{"compound": "wurtzite-stannite Ag2HgSnS4", "method": "HSE06", "computed least direct gap [eV]": 1.03, "measured": "band gap = 1.32 eV (wurtzite-stannite)"}
{"compound": "Bi2 Ca1 S3 Se1", "space_group": "No. 160", "method": "r²SCAN", "electronic permittivity by r2SCAN": 9.34}
{"compound": "B1 Co1 Y5", "space_group": "No. 129", "method": "r²SCAN", "volume [Å³/atom]": 26}
{"compound": "Ca2 Mn1 O5 Tl1", "space_group": "No. 46", "method": "r2SCAN+U", "volume [Å³/atom]": 13}
{"compound": "boron nitride", "space_group": "No. 194", "method": "r²SCAN", "density [g/cm³]": 2.21, "energy above competing phases [meV/atom]": -1241, "cohesive energy [eV/atom]": 6.87, "measured": "density = 2.2 g/cm³ (hexagonal), cohesive energy = 6.6 eV per atom (hexagonal)"}
{"compound": "TlCu3S2", "space_group": "C2/m", "method": "r2SCAN+rVV10", "net moment [μB/atom]": 0.0}
{"compound": "yttrium oxyiodide", "space_group": "No. 129", "method": "a fit to the RPA's screening (on r2SCAN's bands)", "inverse range of the screening [Å⁻¹]": 1.31}
{"compound": "cadmium chromium sulfide thiospinel", "method": "r²SCAN", "largest atomic moment [μB]": 2.81, "magnetisation [T]": 0.51, "lead of parallel spins over the best other order [meV per magnetic atom]": 13, "measured": "ordered moment = 3 μB (normal cubic spinel, single crystal, for Cr, 2 K, SQUID magnetometry), saturation moment per atom = 0.843 μB (spinel)"}
{"compound": "H3 Pd1 Rb3", "space_group": "No. 127", "method": "r²SCAN", "net moment [μB/atom]": 0.0}
{"compound": "F1 Gd1 O5 Th2", "space_group": "No. 164", "method": "r²SCAN", "volume [Å³/atom]": 14}
{"compound": "Mn1 O4 Sc1 Ti1", "space_group": "No. 74", "method": "r2SCAN+U", "computed band gap [eV]": 1.3}
{"compound": "Hf2 Mo1 Re3", "space_group": "No. 166", "method": "r²SCAN", "density [g/cm³]": 16.18, "cohesive energy [eV/atom]": 7.18, "states at Fermi level [per eV per atom]": 0.886}